{"formula": "orthorhombic La3Ni5Ge", "sg": "No. 74", "xc": "DFT (PBE)", "volume [A^3/atom]": 18.5}
{"formula": "orthorhombic Sr3Sn2O7", "sg": "No. 63", "xc": "PBE0@PBE", "calculated band gap Eg [eV]": 4.75}
{"formula": "rhombohedral ordered AlAs0.5Sb0.5", "sg": "No. 160", "xc": "SevenNet-l3i5 (machine-learned potential)", "volume [A^3/atom]": 27.1}
{"formula": "NbVN2", "sg": "Pmmn", "xc": "DFT (PBE)", "average DOS within approximately ±0.4 eV of the Fermi level [states/eV per atom]": 0.305, "total-energy difference E − E(ordered P-6m2) [meV per atom]": -25.81}
{"formula": "cubic Al4As3N", "sg": "No. 215", "xc": "GFN1-xTB (tight binding)", "volume [A^3/atom]": 18.9}
{"formula": "cubic PbHfO3", "sg": "Pm-3m", "experiment": "PbHfO3 (perovskite, Pbam): band gap 3.4 eV (optical measurement)", "xc": "HSE03", "calculated lowest direct bandgap [eV]": 3.340}
{"formula": "rhombohedral CdHgSTe", "sg": "No. 160", "case": "biaxially strained by +3% in the (0001) plane", "xc": "Stillinger-Weber (force field)", "volume [A^3/atom]": 30.2}
{"formula": "YInTe2Cl2", "case": "2D sheet, biaxial strain ε∥ = +2.4%", "xc": "revPBE", "conduction-band effective mass [mₑ]": 0.80}